Calculated properties

According to PBEsol+DMFT, NbSe4 [P4/mcc] has a maximum dynamically screened moment of a d shell in the paramagnetic state of 0.058 Bohr magnetons, a largest equal-time local magnetic moment of any d shell of 1.687 Bohr magnetons and a quasiparticle mass renormalisation of 1.056.
At the HSE level, Cd6O8Zr [Fm-3m] shows a conduction-band effective mass of 0.23 m₀.
According to HSE, Al4N3P [Pm] has a lowest ω_opt(Γ) (< 0 if imaginary) of 166.3 cm⁻¹.
At the DD-r²SCANH level, KO [P-6m2] shows a computed lowest direct band-gap energy E_dir of 6.248 eV.
At the SOGGA level, TaIr3Al2 [P4/mmm] shows a density of states within about 0.4 eV of the Fermi energy of 0.293 states/eV per atom.
According to PBEsol+SOC, zircon GdO4V has a magnetization M of 1.2 Bohr magnetons per atom.
According to TPSS, ordered Ge0.75Si0.25O2 [C2/m] has a computed energy gap of 2.6 eV.
At the GGA-PBEsol level, Cu5Rh [P4/mmm] shows a lowest ω_opt(Γ) (< 0 if imaginary) of 91.12 cm⁻¹.
According to MACE-MPA-0 (machine-learned potential), BeMg2Te3 [Cc] has a formation energy from the elements of -0.7 eV/atom.
According to r²SCAN, CaMnCr4Se8 [F-43m] (+1% uniaxial strain along [111]) (remark: without LO-TO splitting) has a highest optical phonon frequency at Γ of 287 cm⁻¹.
According to r²SCAN+D4, Al3As3In2P2 [R3m] (ε_biax = +1% in the (0001) plane) has an atomic volume of 24 Å³/atom.
At the r²SCAN+rVV10 level, MgO8S2Sr [P-3m1] shows a conduction-band effective mass of 0.53 m₀.
At the GGA-PBEsol level, ordered MoGe0.5Si1.5 [P4/mmm] shows an atomic volume of 14 Å³/atom.
At the r²SCAN level, Cs2NaInBr5Cl [I4mm] shows a formation energy from the elements of -1.8 eV/atom.
According to r²SCAN-L, Hg3MgSeTe3 [Cm] has an atomic volume of 34 Å³/atom.
At the LDA level, paramontroseite O2V shows a density of states within about 0.4 eV of the Fermi energy of 0.536 states/eV per atom, a spin polarization P close to the Fermi level of 84.06 % and a largest single-site spin moment (m_max) of 1.119 Bohr magnetons.
According to r²SCAN, Cu2Pd2Sn [I4mm] (at the lattice parameters of Au2Cu2Sn) has a density of states within about 0.2 eV of the Fermi energy of 0.378 states/eV per atom.
According to r²SCAN, TiSb2Rh9 [P-3m1] (on the lattice of TiV2Rh9) has a ⟨dNN⟩ of 2.651 Å and a mean distance between the antimony site and the 12 closest atoms of 2.686 Å.
According to GGA-PBEsol, Ge3HfO8 [C2/m] has a Debye temperature from elastic constants of 627.9 K.
At the PBEsol+DMFT level, CMn2 [I4/mcm] shows a maximum dynamically screened moment of a d shell in the paramagnetic state of 1.054 Bohr magnetons, a largest equal-time local magnetic moment of any d shell of 2.270 Bohr magnetons and a quasiparticle mass renormalisation of 2.344.
According to HISS, HfZn5 [Cmmm] has a density of states within about 0.2 eV of the Fermi energy of 0.275 states/eV per atom.
At the MACE-MPA-0 (machine-learned potential) level, AgHf2V3 [R-3m] shows an atomic volume of 17 Å³/atom.
At the PET-MAD-S 1.6 (machine-learned potential) level, Po3SSr4 [Pm-3m] shows an atomic volume of 37 Å³/atom.
According to r²SCANh, CdGa4Sb4Te [R3m] (on the lattice of CdGa4Sb4Se) has a computed energy gap of 0.9 eV. When unstrained CdGa4Sb4Te (alloy, F-43m) is measured, the band gap is 0.8 eV (300 K, handbook value).